Simulation summary

- ε-indium(II) selenide: PBEsol+D3(BJ) computed direct band gap 0.286 eV [expt.: band gap 1.31 eV (4 K, near-band-edge photoluminescence peak)]
- elemental nitrogen (N) [P6<sub>3</sub>/mmc, no. 194]: evGW@r2SCAN computed direct band gap 15.18 eV [expt.: N2 (Pa-3): optical gap 8.5 eV (film, 6 K, VUV absorption)]
- Sc<sub>6</sub>WO<sub>12</sub> [R-3, no. 148], under biaxial strain of +1.2% in the (0001) plane: HSE06 computed direct band gap 4.810 eV, strain energy E<sub>s</sub> 2.942 meV/atom, mean in-plane stress (negative in compression) 3.670 GPa
- ZnCdSe<sub>2</sub> [R3m, no. 160]: PBEsol computed direct band gap 0.597 eV [expt.: ZnCdSe2 (alloy, F-43m): band gap 2.1 eV (experimental value quoted from Adachi's 2009 compilation)]
- monoclinic Ga2S3 [Cc]: r2SCAN0 computed direct band gap 3.958 eV [expt.: band gap 3.2 eV]
- Sc<sub>2</sub>Al<sub>2</sub>B<sub>3</sub>N<sub>7</sub> [Imm2, no. 44], fixed Ga<sub>2</sub>Al<sub>2</sub>B<sub>3</sub>N<sub>7</sub> cell: TASK computed direct band gap 2.150 eV
- BaHfAsPO<sub>8</sub> [Cm, no. 8], +2.4% biaxial strain in (100), no Poisson relaxation: vdW-DF3-opt2 computed direct band gap 4.439 eV
- KGaTe<sub>2</sub> [Cccm, no. 66]: HSE06 computed direct band gap 1.904 eV
- sphalerite zinc monoselenide, initially cubic ZB: PBEsol+SOC computed direct band gap 1.048 eV [expt.: band gap 2.58 eV (sphalerite, at Γ)]
- C20H16Br2 [P-1], at 3 GPa: r2SCANh computed direct band gap 4.072 eV
- Ga<sub>3</sub>Al<sub>2</sub>P<sub>4</sub>As [R3m, no. 160]: HSE06 computed direct band gap 2.290 eV
- ScGaAl<sub>2</sub>O<sub>6</sub> [P-3m1, no. 164], -3% [0001] uniaxial strain: GW (G₀W₀@PBE) computed direct band gap 5.484 eV
- Ag<sub>3</sub>BrI<sub>2</sub> [Imm2, no. 44]: HSE06 computed direct band gap 2.387 eV
- alpha-AgSbS2 [C2/c], started as C2/c: PBE0 computed direct band gap 2.966 eV [expt.: band gap 1.7 eV (miargyrite)]
- In4Se5S3 [Cm], Cm order with 33% unlike pairs: HSE06+D3 computed direct band gap 1.019 eV, energy relative to the Cm ordering with 44% unlike pairs -0.761 meV/atom
- C<sub>9</sub>H<sub>7</sub>As<sub>3</sub> [P-1, no. 2]: HSE06+D3(BJ) computed direct band gap 1.221 eV
- Ag<sub>3</sub>HfF<sub>7</sub> [Cm, no. 8]: DD-r2SCANH computed direct band gap 5.093 eV
- beta-NaFeO2-type zinc germanium dinitride: M06-2X computed direct band gap 6.757 eV [expt.: band gap 3.3 eV (orthorhombic)]
- Li<sub>3</sub>BiO<sub>4</sub> [P2/c, no. 13]: r2SCAN computed direct band gap 2.232 eV
- Bi2Ge3O9 [P63/m], +1.5% biaxial strain in the (0001) plane, other dimensions held: HSE06 computed direct band gap 4.547 eV
- Hg3WN4 [I-42m], -1% uniaxial strain along [001]: HSE06 computed direct band gap 1.531 eV
- CsNa<sub>2</sub>Bi [Pmmn, no. 59], fixed RbNa<sub>2</sub>Bi cell: HSE06 computed direct band gap 0.667 eV
- Na<sub>2</sub>H<sub>4</sub>InO<sub>4</sub>Br [P4/nmm, no. 129]: DD-RSH-CAM computed direct band gap 6.961 eV
- CdBr3 [C2]: RS-DDH computed direct band gap 4.350 eV